{"formula": "Ta₃Ir₆CuAu₂", "sg": "Immm", "xc": "MACE-MPA-0 (machine-learned potential)", "atomic volume [Å3/atom]": 15.4}
{"formula": "LiSO₃F", "sg": "C2/m", "case": "-1.5% (001) biaxial strain", "xc": "HSE06+D3(BJ)", "calculated band gap E_g [eV]": 8.24}
{"formula": "NS₂", "sg": "Im3̄", "xc": "B3LYP", "calculated band gap E_g [eV]": 1.19}
{"formula": "Y2GaSi2", "sg": "P4/mbm", "xc": "PET-OMat-S (machine-learned potential)", "atomic volume [Å3/atom]": 20.6}
{"formula": "CsLiMnTe₂", "sg": "I4̄m2", "case": "-1.6% (001) biaxial strain", "xc": "hybrid DFT (HSE06)", "remark": "not the ground state", "calculated band gap E_g [eV]": 2.17}
{"formula": "CsRbK₂Zn₂O₄", "sg": "Amm2", "xc": "rMS-RPBEl", "atomic volume [Å3/atom]": 25.3}
{"formula": "ZrTiSi2", "sg": "Pmc21", "xc": "DFT-LDA", "remark": "doubtful: it includes the strain energy of another functional's geometry", "energy relative to the Pmn21 phase [meV per atom]": 23.33}
{"formula": "SrAl2S4", "sg": "I422", "case": "-1.6% biaxial strain in the (110) plane", "xc": "PET-OMat-S (machine-learned potential)", "lowest optical phonon frequency at Γ (imaginary shown as negative) [cm^-1]": 54.89}
{"formula": "Ta₂Sn₂S₇Se", "sg": "P3m1", "case": "+1.5% strain applied along the [112̄0] axis", "xc": "r2SCAN+D3(BJ)", "remark": "without LO-TO splitting", "highest optical phonon frequency at Γ [cm^-1]": 383}
{"formula": "In₅PAs₄", "sg": "I4̄m2", "xc": "DFT (PBEsol)", "remark": "without LO-TO splitting", "highest optical phonon frequency at Γ [cm^-1]": 300}
{"formula": "Li₂AuCu₃", "sg": "P4/mmm", "xc": "MACE-MPA-0 (machine-learned potential)", "remark": "without LO-TO splitting", "highest optical phonon frequency at Γ [cm^-1]": 417}
{"formula": "NbS₂", "sg": "P6₃/mmc", "xc": "GFN1-xTB (tight binding)", "remark": "doubtful: it relaxed to a cell whose proportions differ from the given one's by over 8%", "density of states within about 0.4 eV of the Fermi energy [states/eV per atom]": 0.929}
{"formula": "Ti₃Sn", "sg": "Pm3̄m", "xc": "HSEsol", "calculated band gap E_g [eV]": 0.00}
{"formula": "CsRbCa₂Bi₂", "sg": "P4mm", "xc": "PET-MAD-S 1.6 (machine-learned potential)", "compression modulus [GPa]": 16}
{"formula": "MoCoSi", "sg": "P6̄2m", "xc": "HISS", "remark": "doubtful: the average over energy may be far from the value at the Fermi level itself, and can even change the other way", "density of states within about 0.2 eV of the Fermi energy [states/eV per atom]": 0.355}
{"formula": "Zr3S5Te", "sg": "P3m1", "xc": "HSE06+D3(BJ)", "atomic volume [Å3/atom]": 22.5}
{"formula": "HgAsP", "sg": "Cm", "xc": "HSE06+D3(BJ)", "calculated band gap E_g [eV]": 0.84}
{"formula": "Ni₃Sn", "sg": "P6₃/mmc", "case": "+1.2% strain applied along the [11̄00] axis", "xc": "r2SCAN+SOC", "atomic volume [Å3/atom]": 12.6, "expt.": "unstrained Ni3Sn (P63/mmc): volume 12.89 Å³/atom (diffraction)"}
{"formula": "Hf2ZnGa5", "sg": "Cmmm", "xc": "DFT (PBEsol)", "remark": "doubtful: the cell and its end members may not have kept one structure", "ΔH_mix relative to HfGa₃ (I4/mmm) and HfZn₃ (I4/mmm) [meV per atom]": 22.35}
{"formula": "Nb₇Cu", "sg": "P4/mmm", "case": "constrained to the Nb₇Au lattice", "xc": "MACE-MPA-0 (machine-learned potential)", "remark": "without LO-TO splitting", "highest optical phonon frequency at Γ [cm^-1]": 194}
{"formula": "Hf3Ru6In2Ga", "sg": "Immm", "xc": "DFT (r2SCAN)", "atomic volume [Å3/atom]": 16.1}
{"formula": "WIn2AsO8", "sg": "Cmmm", "xc": "TPSS", "remark": "doubtful: it includes the strain energy of another functional's geometry", "formation energy per atom [eV/atom]": -1.57}
{"formula": "ZrAuAl", "sg": "F4̄3m", "xc": "DFT (PBEsol)", "ν_H": 0.305, "aggregate compressional wave velocity V_P [km/s]": 4.892, "aggregate shear-wave velocity V_S [km/s]": 2.592, "Debye characteristic temperature from elastic data [K]": 316.0}
{"formula": "Fe₂C", "sg": "I4/mcm", "case": "constrained to the Fe₂B lattice", "xc": "DFT (PBEsol)", "magnetic moment per atom [Bohr magnetons per atom]": 1.20, "expt.": "unstrained Fe2C (ε): saturation moment per atom 1.15 μB"}
{"formula": "Ta2GaGe", "sg": "R3m", "xc": "TM", "density of states within about 0.2 eV of the Fermi energy [states/eV per atom]": 0.593, "mean magnitude of the group velocity on the Fermi surface [10⁵ m/s]": 5.155}
{"formula": "TiV₂MoO₆", "sg": "R3", "xc": "PBEsol+SOC", "magnetic moment per atom [Bohr magnetons per atom]": 0.20}
{"formula": "TaAg2Al3", "sg": "P4mm", "xc": "SOGGA11", "lowest optical phonon frequency at Γ (imaginary shown as negative) [cm^-1]": 31.24}
{"formula": "Cu2Sb-type MnAlGe", "sg": "P4/nmm", "xc": "WC", "magnetic moment per atom [Bohr magnetons per atom]": 0.68, "expt.": "saturation moment per atom 0.567 μB (Cu2Sb type)"}
{"formula": "ZnHfF₆", "sg": "R3̄", "xc": "DFT (r2SCAN)", "remark": "doubtful: two programs disagree under PBEsol", "lowest optical phonon frequency at Γ (imaginary shown as negative) [cm^-1]": 89.87}
{"formula": "CaAlNO", "sg": "Pmc2₁", "xc": "r2SCAN+D3(BJ)-ATM", "atomic volume [Å3/atom]": 13.2}
{"formula": "Cs₂KRbCa₄Sb₄", "sg": "I4mm", "case": "under uniaxial strain of -1.5% in the [100] direction, other dimensions fixed", "xc": "r2SCAN+D4", "calculated band gap E_g [eV]": 1.93}
{"formula": "Cu₂CdSiS₂Te₂", "sg": "C2", "xc": "DFT (PBEsol)", "compression modulus [GPa]": 69}